Simulation summary

RbYS2 (space group #160) was studied in HSE06 hybrid DFT, where its mean atomic volume equals 27.5 Å3/atom. Experiment gives RbYS2 (R-3m) a volume of 26.95 Å³/atom (302 K, diffraction).

Within r2SCAN+rVV10, KBiTe2 (space group #166) is found to have a mean atomic volume of 36.4 Å3/atom.

Pr3TiBi5 (space group #193) was studied in r2SCAN+rVV10, where its mean atomic volume equals 28.9 Å3/atom.

Within DFT (PBE), Nd4N2S3 (space group #12) is found to have a mean atomic volume of 24.1 Å3/atom.

Within r2SCAN meta-GGA, Na2Ni2O4I (space group #2) is found to have a mean atomic volume of 14.8 Å3/atom.

Within r2SCAN+U, SrMnTeO6 (space group #149) is found to have a mean atomic volume of 13.5 Å3/atom.

ThNi3Pt2 (space group #191) was studied in r2SCAN meta-GGA, where its mean atomic volume equals 15.9 Å3/atom.

Zr5ZnGe3 (space group #193) was studied in r2SCAN meta-GGA, where its mean atomic volume equals 18.9 Å3/atom.

EuOs2B2 (space group #70) was studied in r2SCAN meta-GGA, where its mean atomic volume equals 15.0 Å3/atom.

Within r2SCAN meta-GGA, Ra2LaPaO6 (space group #12) is found to have a mean atomic volume of 18.5 Å3/atom.

M'-type yttrium tantalate was studied in r2SCAN meta-GGA, where its mean atomic volume equals 12.3 Å3/atom. In the lab, YTaO4 (P2/c) shows a volume of 12.21 Å³/atom (diffraction).

K5NaS3 (space group P3m1) was studied in HSEsol, where its mean atomic volume equals 31.3 Å3/atom.

Within DFT (PBE), Ta3SiB4 (space group Pmmm) is found to have a mean atomic volume of 10.7 Å3/atom.

Ba2AuO3Br (space group #63) was studied in r2SCAN meta-GGA, where its mean atomic volume equals 23.0 Å3/atom.

Within DFT (PBE), Nd2O2Te (neodymium oxytelluride) (space group #139) is found to have a mean atomic volume of 21.6 Å3/atom. When it is measured, the volume is 20.75 Å³/atom (diffraction).

Within r2SCAN+rVV10, ZrZn (space group R-3m) is found to have a mean atomic volume of 18.0 Å3/atom. In experiments on ZrZn (Pm-3m), the volume is 18.56 Å³/atom (diffraction).